Simulation summary

Within PBE+D3(BJ), tetragonal BiClO (P4/nmm) (external pressure of 4 GPa) (remark: without LO-TO splitting) is found to have a highest-frequency Γ mode without LO–TO splitting of 477 cm⁻¹.
Within PBE+D3(BJ), monoclinic SSe7W4 (Cm) (-3% (001) biaxial strain) is found to have a directional harmonic mean hole mass ⟨1/mh*⟩⁻¹ of 0.737 m0, an energy relative to the unstrained structure of 18.33 meV per atom and an average in-plane normal stress (+ tensile, − compressive) of -5.375 GPa.
As measured, unstrained FeO3Ti (ilmenite, R-3) has an ordered moment of 4 μB (for Fe). Within PBE, ilmenite FeO3Ti (+2.4% (0001) biaxial strain) is found to have an electronic density of states near the Fermi level (within about 0.2 eV) of 0.427 states/eV per atom, a DOS spin polarization near EF of -100 %, a maximum spin magnetic moment on a single atom of 3.599 μ_B, an energy relative to the unstrained structure of 11.96 meV per atom and an average in-plane normal stress (+ tensile, − compressive) of 7.726 GPa.
rhombohedral AgZr (R-3m) was studied in rev-vdW-DF2, where its electronic density of states near the Fermi level (within about 0.2 eV) equals 1.038 states/eV per atom and its average band velocity magnitude at EF equals 3.766 10⁵ m/s.
Experimentally, LuO4Ta (P2/c) at ambient pressure has a volume of 11.92 Å³/atom (diffraction). tetragonal LuO4Ta (P-4m2) (external pressure of 12 GPa) was studied in PET-OMat-S (machine-learned potential), where its mean atomic volume equals 10.6 A^3/atom.
Within PBEsol, trigonal AlInN4Y2 (P3m1) (P3m1-ordered, unlike-pair fraction 10%) is found to have a mean atomic volume of 15.3 A^3/atom.
Li4PbSe2I2 (P4/mmm) was studied in mBJ, where its CBM effective mass equals 0.33 m0.
monoclinic NbO10Ta3 (Pm) was studied in SevenNet-l3i5 (machine-learned potential), where its mean atomic volume equals 14.2 A^3/atom.
In the lab, unstrained O2Sn (P42/mnm) shows a volume of 11.91 Å³/atom (diffraction). Within MACE-MPA-0 (machine-learned potential), rutile O2Sn (+2% uniaxial strain parallel to [100]) is found to have a mean atomic volume of 12.6 A^3/atom.
monoclinic Ba2LaNbO6 (C2/m) (-2.4% biaxial strain parallel to (010), zero out-of-plane strain) was studied in PBEsol (remark: doubtful), where its directional harmonic mean hole mass ⟨1/mh*⟩⁻¹ equals 1.329 m0.
hexagonal MoNbSe4 (P-6m2) was studied in rev-vdW-DF2, where its electronic density of states near the Fermi level (within about 0.2 eV) equals 0.475 states/eV per atom.
Within PBEsol, a sheet of BiSbTe3 is found to have a computed lowest direct band-gap energy E_dir of 0.981 eV.
Ge2SbGaTe5 (P3m1) (+0.75% biaxial strain in the (0001) plane) was studied in r²SCAN+rVV10, where its electronic density of states near the Fermi level (within about 0.2 eV) equals 0.225 states/eV per atom.
Within WC, InN (P-6m2) (remark: doubtful) is found to have an electronic density of states near the Fermi level (within about 0.2 eV) of 0.193 states/eV per atom.
As measured, MgTe (phase not stated) at ambient pressure has a band gap of 3.6 eV. Within PBE, hexagonal MgTe (P63mc) (external pressure of 1.5 GPa) is found to have a computed band-gap energy of 2.52 eV.
Experimentally, Mg (hcp, P63/mmc) has a Young's modulus of 45 GPa (298 K). Experimentally, Mg (hexagonal, P63/mmc) has a shear modulus of 17.7 GPa. rhombohedral Mg (R-3m) was studied in PBEsol, where its electronic density of states near the Fermi level (within about 0.2 eV) equals 0.394 states/eV per atom, its shear modulus (VRH average) equals 19.78 GPa, its VRH Young's modulus equals 50.53 GPa, its single-crystal elastic constant C11 equals 66.64 GPa, its single-crystal elastic constant C12 equals 28.08 GPa and its single-crystal elastic constant C13 equals 20.83 GPa.